According to r²SCAN+rVV10, monoclinic AcSe$_2$ (space group P2$_1$/c) has a volume of 28.4 Å^3/atom.
At the r²SCAN level, monoclinic Sc$_4$Mg$_{11}$Si (space group P2$_1$/m) shows a volume of 22.9 Å^3/atom.
According to r²SCAN+rVV10, orthorhombic CsTbMo$_2$O$_8$ (space group Pccm) has a volume of 15.8 Å^3/atom.
At the r²SCAN level, trigonal PdTi$_4$Te$_8$ (space group P$\bar{3}$m1) shows a volume of 26.2 Å^3/atom.
According to r²SCAN, hexagonal SrCo$_3$Rh$_3$As$_4$ (space group P$\bar{6}$m2) has a volume of 15.0 Å^3/atom.
At the r²SCAN level, orthorhombic K$_2$Mo$_2$O$_7$ (space group Cmce) shows a volume of 17.1 Å^3/atom. When K2Mo2O7 (P-1) is measured, the volume is 15.79 Å³/atom (diffraction).
At the r²SCAN+rVV10 level, monoclinic Cs$_2$TlInBr$_6$ (space group P2$_1$/c) shows a volume of 37.8 Å^3/atom.
According to r²SCAN, orthorhombic Y$_5$Co$_4$Al$_3$ (space group Pmc2$_1$) has a volume of 19.7 Å^3/atom.
At the r²SCAN+rVV10 level, rhombohedral Cu$_3$VTe$_3$Se (space group R3m) shows a volume of 24.0 Å^3/atom.
According to GGA-PBEsol, tetragonal K$_3$BeF$_5$ (space group I4/mcm) has a volume of 15.0 Å^3/atom. Experimentally, K3BeF5 (P4/ncc) has a volume of 15.38 Å³/atom (diffraction).
According to r²SCAN+rVV10, tetragonal KHf$_4$Cu$_2$Si$_4$P$_2$Se$_2$F (space group I4/mmm) has a volume of 17.7 Å^3/atom.
At the r²SCAN level, trigonal GdCu$_{18}$In$_8$Ga$_9$O$_{36}$ (space group P$\bar{3}$m1) shows a volume of 12.4 Å^3/atom.
According to r²SCAN, triclinic EuGa$_{18}$B$_5$ON$_{23}$ (space group P1) has a volume of 10.6 Å^3/atom.
According to r²SCAN+rVV10, orthorhombic Sn$_3$O$_2$F$_2$ (space group Cmc2$_1$) has a volume of 17.2 Å^3/atom.
At the r²SCAN level, ZnAl6GeP8 (space group Cm) shows a volume of 20.4 Å^3/atom.
According to r²SCAN+D4, monoclinic CuAl$_2$O$_3$(OH) (space group Cm) has a volume of 9.0 Å^3/atom.
According to r²SCAN, orthorhombic WFe$_4$Pb$_2$ (space group Ibam) has a volume of 17.6 Å^3/atom.
At the r²SCANh level, rhombohedral Zn$_4$Be$_{12}$PoSe$_{15}$ (space group R3m) shows a volume of 18.9 Å^3/atom.
At the r²SCAN level, triclinic Ga$_2$Al$_4$CrV$_4$SiO$_{24}$ (space group P1) shows a volume of 11.7 Å^3/atom.
At the r²SCAN level, tetragonal ordered Ba$_4$AgAsSe$_{1.5}$S$_{0.5}$ (space group P$\bar{4}$m2) shows a volume of 37.4 Å^3/atom.
At the r²SCAN level, Zr7SiAs6 (space group R-3) shows a volume of 20.3 Å^3/atom.
According to HSEsol, monoclinic Hf$_2$AsN$_2$ (space group C2/m) has a volume of 17.1 Å^3/atom.
According to r²SCAN+rVV10, Li4Hg29Mn2Se32 (space group Cmm2) has a volume of 27.8 Å^3/atom.
According to r²SCAN, TiO2 (space group Cmcm) has a volume of 13.0 Å^3/atom. In the lab, TiO2 (P42/mnm) shows a volume of 10.39 Å³/atom (300 K, diffraction).
At the r²SCAN+U level, orthorhombic MoO(AsO$_4$) (space group Pnma) shows a volume of 14.0 Å^3/atom.
At the r²SCAN+rVV10 level, tetragonal Pb$_2$LaCl$_2$F$_5$ (space group I4/mmm) shows a volume of 16.8 Å^3/atom.
At the r²SCAN+rVV10 level, rhombohedral NaLiMgSn$_2$Se$_4$ (space group R3m) shows a volume of 24.7 Å^3/atom.
At the r²SCAN+rVV10 level, tetragonal ScZrP$_2$ (space group P4/nmm) shows a volume of 18.5 Å^3/atom.
According to r²SCAN, tetragonal Rb$_2$TcO$_4$ (space group I4/mmm) has a volume of 15.8 Å^3/atom.
At the r²SCAN+rVV10 level, TiLiNaCl6 (space group R-3) shows a volume of 22.2 Å^3/atom.
According to r²SCAN, orthorhombic ordered Ni$_2$Ge$_{0.5}$Si$_{0.5}$ (space group Pmn2$_1$) has a volume of 11.1 Å^3/atom.
At the r²SCAN+rVV10 level, Li4Ra3Bi4 (space group Immm) shows a volume of 32.0 Å^3/atom.